Simulation summary

Formula & Symmetry & System & Functional & Remark & Result & measured \\
\hline
orthorhombic KCN & Pmmn & under +2.25% shear between [001] and [100] & r2SCAN meta-GGA & - & average nearest-neighbor distance ⟨d_NN⟩ 1.730 angstrom; minimum first-shell distance around C 1.169 angstrom; distance from C to its farthest first-shell neighbor 1.169 angstrom & - \\
Zn2MgO3 & I4/mmm & at 3 gigapascals & PET-MAD-S 1.6 (machine-learned potential) & - & cell volume per atom 9.4 Å^3/atom & - \\
rutile GeO2 & - & uniaxial [001] strain of -1% & DFT (PBEsol) & - & cell volume per atom 9.4 Å^3/atom & unstrained GeO2 (P42/mnm): volume = 9.26 Å³/atom (diffraction) \\
Zn4STe3 & Pmm2 & - & r2SCAN meta-GGA & - & E_form -0.63 eV/atom & - \\
Cd4SO3 & P-43m & - & r2SCAN meta-GGA & - & cell volume per atom 18.4 Å^3/atom & - \\
Al6GaSb3As4 & C2/m & - & HSE06 hybrid DFT & - & cell volume per atom 20.5 Å^3/atom & - \\
ordered In0.25Ga0.75As & R3m & - & TASK & - & calculated band gap 0.90 eV & In0.25Ga0.75As (alloy, F-43m): band gap = 1.18 eV (film, strained on GaAs, optical measurement) \\
LiOsCl6 & P-1 & - & DFT (PBEsol) & doubtful: the gap is so narrow that the bands may be inverted & harmonic average of the effective mass of holes over crystal directions 1.409 m₀ & - \\
Cs2AsCl5 & I4mm & - & PET-MAD-S 1.6 (machine-learned potential) & - & stiffness matrix element C44 7.81 GPa; Voigt-Reuss-Hill Poisson ratio ν_VRH 0.265; polycrystalline P-wave velocity 2.488 km s⁻¹; transverse acoustic velocity v_T in polycrystalline form 1.408 km s⁻¹; elastic-constant Debye temperature T_D 143.0 K & - \\
Se & P3121 & - & PET-OMAD-S+D3(BJ) (machine-learned potential) & doubtful: it relaxed to a cell whose proportions differ from the given one's by over 8% & E − E(C2/c) -115.7 meV/atom & - \\
Cd2Ru & P4/mmm & - & DFT (PBEsol) & without LO-TO splitting & top zone-centre optical mode 233 cm-1 & - \\
Al6P5As & C222 & - & PET-OMAD-S (machine-learned potential) & - & cell volume per atom 20.8 Å^3/atom & - \\